Simulation summary

Calculations on Pt3Pd2 (P-3m1) with DFT-r2SCAN yield a minimum optical phonon frequency ω_min at the Γ point (imaginary modes negative) of 24.19 cm⁻¹.

With LDA+U+SOC, we obtain for EuAg4Sb2 (#166) a net spin moment of 1.00 Bohr magnetons per atom. Measurements on EuAg4Sb2 (R-3m) find a saturation moment per atom of 0.9857 μB (trigonal CaCu4P2-type, single crystal, in a saturating field, 2 K, VSM magnetisation).

With Stillinger-Weber (force field), we obtain for Zn2SeTe (#156) (remark: without LO-TO splitting) a top zone-centre optical mode of 321 cm⁻¹.

With PBEsol+DMFT, we obtain for WFe5 (P-62m) (on the lattice of WNi5) a computed band gap of 0.00 eV.

Calculations on AlGaSe5 (#82) with r2SCAN+D3(BJ)-ATM yield a cell volume per atom of 24.5 A^3/atom.

With DFT-PBEsol, we obtain for Al2ZrO5 (#63) a formation energy from the elements of -3.16 eV/atom.

With DFT-r2SCAN, we obtain for Au2HgGeTe4 (#121) (+1% strain along [100], no Poisson relaxation) a DOS within ~0.2 eV of EF of 0.111 states/eV per atom, an energy difference ΔE with respect to the unstrained lattice of 0.639 meV atom⁻¹ and a uniaxial tensile stress (negative in compression) of 0.628 GPa.

Calculations on LaHf2Ga2 (#139) with DFT-PBEsol yield a formation energy from the elements of -0.38 eV/atom.

Calculations on GaAl2PAs2 (Imm2) with PET-OMAD-S (machine-learned potential) (remark: without LO-TO splitting) yield a top zone-centre optical mode of 417 cm⁻¹.

With DFT-r2SCAN, we obtain for MgScIrCu (#216) an EPC constant λ of 0.340 and a mean free path le of conduction electrons at 300 K of 8.451 nm.

With SCAN, we obtain for MgLa3O (Pm-3m) a cell volume per atom of 26.5 A^3/atom.

With rVV10, we obtain for As2OSe2 (#12) a formation energy from the elements of -0.43 eV/atom.

Calculations on In8P7As (#216) with DFT-PBEsol yield a computed band gap of 0.43 eV.

Calculations on B2PN (#122) with PET-OMAD-S (machine-learned potential) yield a cell volume per atom of 8.5 A^3/atom.

Calculations on SrCaLi (#129) with DFT-PBEsol yield a cell volume per atom of 39.3 A^3/atom.

Calculations on TiCo2Si (#225) with AM05 yield a net spin moment of 0.45 Bohr magnetons per atom. As measured, it has a saturation moment per atom of 0.49 μB (L2_1).

With OFR2, we obtain for AlWCN (#156) a DOS within ~0.2 eV of EF of 0.250 states/eV per atom and an average vF of 3.920 10⁵ m/s.

Calculations on ScCo3Al2 (#123) with DFT-PBEsol yield a formation energy from the elements of -0.50 eV/atom.

Calculations on Hf3SnO8 (P-43m) with PET-OMat-S (machine-learned potential) yield a cell volume per atom of 11.2 A^3/atom.

With DFT-r2SCAN, we obtain for MnS (Cmc21) (on the lattice of MnSe) an ω_max(Γ) of the simulation cell of 254.3 cm⁻¹ and a largest atomic spin magnetic moment of 4.474 μB. When unstrained MnS (α, Fm-3m) is measured, the ordered moment is 5 μB (for Mn, 4.2 K).

With DFT-HSE06, we obtain for Mg2HfGe3O10 (#8) (remark: doubtful: it includes the strain energy of another functional's geometry) a MgGe2O5–MgHf2O5 mixing energy (Cmcm endmembers as reference) of 31.62 meV atom⁻¹.

With HSEsol, we obtain for Ag2GeTe2Se (#36) a computed minimum vertical band gap of 0.744 eV and a hole effective mass (harmonic mean over directions) of 0.618 m_e.

With DFT-r2SCAN, we obtain for CaCdO2 (Pnma) a computed band gap of 1.21 eV. In the lab, Cd0.5Ca0.5O (alloy, Fm-3m) shows an optical gap of 2.83 eV.

Calculations on FrCsAt2 (#123) with DFT-r2SCAN (remark: doubtful) yield a hole effective mass (harmonic mean over directions) of 0.896 m_e.